Within r2SCANh, ferroelectric NbLiO3 is found to have a calculated least direct gap of 4.95 eV. As measured, it has a smallest direct gap of 4.12 eV (optical absorption).

In2BP3O12 (#176) was studied in LAK, where its calculated least direct gap equals 4.81 eV.

scheelite-type MoCaO4 was studied in B3LYP, where its calculated least direct gap equals 5.29 eV. Experiment gives it a band gap of 3.87 eV (powder, optical band gap).

buetschliite (K2CaC2O6) was studied in HSE06, where its calculated least direct gap equals 6.17 eV.

InF3 (R-3c) (on the r2SCAN structure) was studied in CAM-B3LYP, where its calculated least direct gap equals 9.61 eV. As measured, it has a band gap of 8.2 eV.

Cs2MgSn3Se8 (P212121) was studied in HSE06+D3, where its calculated least direct gap equals 2.10 eV. Measurements on it find a band gap of 1.92 eV (orthorhombic).

C (#227) (structure relaxed at the r²SCAN level) was studied in LC-ωPBE, where its calculated least direct gap equals 12.21 eV. Experimentally, it has a smallest direct gap of 7.3 eV (ultraviolet reflectance with Kramers-Kronig analysis).

Within r²SCAN, kosmochlor (CrNaSi2O6) is found to have a calculated least direct gap of 3.00 eV.